PBEsol gives Co2BeSi in Fm-3m, cubic a formation energy per atom of -0.67 eV/atom.
PBEsol predicts that TmRhSb in Pnma has a formation energy per atom of -1.01 eV/atom.
r²SCAN predicts that RbHoO2 in R-3m has a density ρ of 6.96 g cm⁻³ and a formation energy ΔEcp relative to the most competing phases of -109 meV per atom.
Our DFT code and PySCF (periodic CASCI) predicts that Mn⁴⁺-doped Rb2SiF6 at 6 GPa has a ⁴T_2 absorption of 2.566 eV, an energy difference between the ⁴T_2 absorption and emission maxima of 0.405 eV and an emission photon energy of 1.797 eV.
HSE06 predicts that double perovskite Ba2ZnMoO6 has a computed direct gap Eg^dir of 3.67 eV.
r²SCAN gives Na2ThH6 in P-62m, hexagonal a density ρ of 4.36 g cm⁻³, a formation energy ΔEcp relative to the most competing phases of 15 meV per atom and an atomization energy per atom of 2.87 eV/atom.
VASP (PBEsol with hybrid band edges) predicts that sodium-doped SnSe with a dopant concentration of 10^19.95 cm⁻³, grown at 700 °C and anion share 1 has a base-10 logarithm of the hole concentration per cm³ of 20.01, a log₁₀ solid solubility (cm⁻³) of 20.44 and a supersaturation Δμ of -0.219 eV.
HSE06 gives GaSnO3Cl in R-3, rhombohedral a computed energy band gap of 3.55 eV.
r²SCAN predicts that BiRhTe in P213 has a density ρ of 10.31 g cm⁻³, a formation energy ΔEcp relative to the most competing phases of -73 meV per atom and an atomization energy per atom of 3.75 eV/atom. Measurements on BiRhTe (pyrite type) find a density of 10.61 g/cm³ (298 K, X-ray density).
HSE06 gives KCuSe in P63/mmc, hexagonal a computed direct gap Eg^dir of 1.35 eV.
VASP (PBE+U) predicts that Ga18In18N36 (4 nm thick) with Sr-O defects has a trap energy ET − EV of 0.3481 eV and an internal quantum efficiency at 1000 A/cm² of 36.1 %.
r2SCAN+D4 predicts that BN in Fmm2 has a computed direct gap Eg^dir of 5.16 eV. When BN (hexagonal (layered), P63/mmc) is measured, the smallest direct gap is 6.42 eV (film, 300 K, photocurrent excitation spectroscopy).
r²SCAN predicts that Ca4S3F2 in R-3m has a net spin moment of 0.00 μB/atom.
r²SCAN gives Ba5NiPd3Cu in P63mc, hexagonal a net spin moment of 0.00 μB/atom.
r2SCAN+rVV10 predicts that La(CN)3 in Fm-3m has a computed energy band gap of 4.69 eV.
r²SCAN predicts that CsBaRh4Ge4 in P4/nmm, tetragonal has a volume of 23.3 Å3/atom.